Formula & Symmetry & Case & lab value & Functional & Remark & Work function [eV] \\
\hline
ZrHfN & Cmmm, No. 65 & (100) surface plane, 7.5 Å film & - & r²SCAN & - & 3.6 \\
In2Hg & I4/mmm, No. 139 & (100) surface plane, 5.1 Å film & - & PBEsol & - & 4.0 \\
PtMgO2 & R-3m, No. 166 & (11-20) surface plane, 7.4 Å film & - & PBE & - & 4.4 \\
TiCo2Be & Fm-3m & (110) surface, 7.9 Å film & - & PBE & - & 4.4 \\
NaHg2 & - & (10-10) film, about 14 Å thick, with In for the outermost Hg & - & PBE & - & 3.8 \\
Fe2PAsSe6 & Cm, No. 8 & ultrathin sheet, 2 layers & - & optB88-vdW & doubtful & 5.3 \\
AlCu & C2/m & (001) surface, 21.6 Å film & - & LDA & - & 4.7 \\
AlSc2N3 & C2/c, No. 15 & (010) surface plane, 4.6 Å film & - & vdW-DF-cx & - & 3.4 \\
SrLaBi & I4/mmm & (100) surface, 9.8 Å film & - & PBE & - & 2.8 \\
SnFe3 & P63/mmc, No. 194 & (0001) surface plane, 8.5 Å film & - & WC & - & 4.4 \\
Co3Pt2PdO6 & C2/m, No. 12 & (010) surface plane, 8.4 Å film & - & LDA & - & 4.7 \\
Ta3CN2 & Amm2, No. 38 & (010) surface plane, 9.2 Å film & - & WC & - & 4.3 \\
Zr & - & film, in (11-20) orientation,, about 8 Å thick, with Nb for the outermost Zr & - & PBEsol & - & 4.2 \\
AuScSi & P-6m2, No. 187 & (11-20) surface plane, 8.4 Å film & - & r²SCAN & - & 4.3 \\
Hg3Li & - & film, in (0001) orientation,, about 7 Å thick, with Zn for the outermost Hg & - & LDA & - & 4.0 \\
AuPd & R-3m, No. 166 & (11-20) surface plane, 7.1 Å film & - & r²SCAN & - & 4.9 \\
Ga3Ni2 & P-3m1, No. 164 & (0001) surface plane, 9.8 Å film & - & PBEsol & - & 4.4 \\
B31 NiSi & - & (100) surface plane, 10.2 Å film & NiSi (Pnma): work function = 4.84 eV & r²SCAN & - & 4.9 \\
beta-Sn & - & (100) surface plane, 5.9 Å film & work function = 4.4 eV ((100) face) & PBEsol & - & 4.0 \\
Fe2AsCl & P4mm, No. 99 & ultrathin sheet, 1 layer & - & rev-vdW-DF2 & doubtful & 5.0 \\
graphite (C) & P63/mmc & sheet, 2 layers & C (graphene, P63/mmc): work function = 4.6 eV (monolayer) & vdW-DF-cx & - & 4.4 \\
AlCo & R-3m, No. 166 & (11-20) surface plane, 6.7 Å film & - & PBEsol & - & 4.2 \\
fcc Ca & Fm-3m, No. 225 & (110) surface plane, 17.4 Å film & Ca (Fm-3m): work function = 2.87 eV & PBE & - & 2.8 \\
SnCdAs2 & R-3m, No. 166 & (11-20) surface plane, 6.0 Å film & - & LDA & - & 4.7 \\